A nanosheet of trigonal manganese(II) fluorosulfate (MnS₂O₆F₂) in P-3 (1 monolayer) was studied in LDA+U+SOC, where its electron affinity equals 2.64 eV.
Rh substituting for Ti in δ′-Ti2N in I41/amd (1 in 20) was studied in vdW-DF2, where its density of states within about 0.4 eV of the Fermi level equals 0.634 states/eV per atom.
Gallium substituting for indium (site 2 of 2) in monoclinic In₂Al₃BAs₆ in Cm (on 1 of 6 sublattice sites) was studied in PET-MAD-S 1.6 (machine-learned potential), where its substitution energy equals -0.34 eV.
Sn substituting for Bi in BaAgBiSe3 in P21/m (1 in 4) was studied in B1WC (remark: doubtful: the run may have ended in a false, metastable or unconverged electronic or spin state), where its computed widest gap near the Fermi level equals 0.725 eV, its computed gap between filled and empty levels equals 0.000 eV, its net spin moment of the cell equals 0.499 μB and its largest spin moment on one atom equals 0.104 μB.
tetragonal SrCuSF in P4/nmm was studied in HISS, where its computed band gap equals 3.40 eV. In experiments on it, the band gap is 3.1 eV.
Within r2SCAN, trigonal BaAlAsPO₈ in P3m1 is found to have an energy of formation of -2.36 eV per atom.
Within r2SCAN, Pd substituting for Cu in stannite Cu2CdSiTe4 in I-42m (1 in 8) is found to have a computed widest gap near the Fermi level of 0.527 eV and a computed gap between filled and empty levels of 0.000 eV.
Within SevenNet-l3i5 (machine-learned potential), monoclinic LaScPd₅PtSi in Cm is found to have an elastic Debye temperature of 213.4 K.
Within PBEsol, Cl substituting for O in Sr3ScCrO6 in R-3c (1 in 24) (remark: not the ground state) is found to have a net spin moment of the cell of 11 μB and a largest spin moment on one atom of 2.317 μB.
Within AM05, neutral antisite sulfur on the selenium sublattice in trigonal Y₂SSeH₂ in P-3m1 (pure-element reservoirs, 54-atom supercell) (remark: doubtful: it includes the strain energy of another functional's geometry) is found to have a defect formation energy of -0.16 eV.
Within PBEsol, monoclinic Ba₂SiSe₄ in P2₁/m is found to have a computed band gap of 2.17 eV.
Within BEEF-vdW, Au substituting for Ti in Ti2Ag in I4/mmm (1 in 18) is found to have a density of states within about 0.4 eV of the Fermi level of 0.894 states/eV per atom.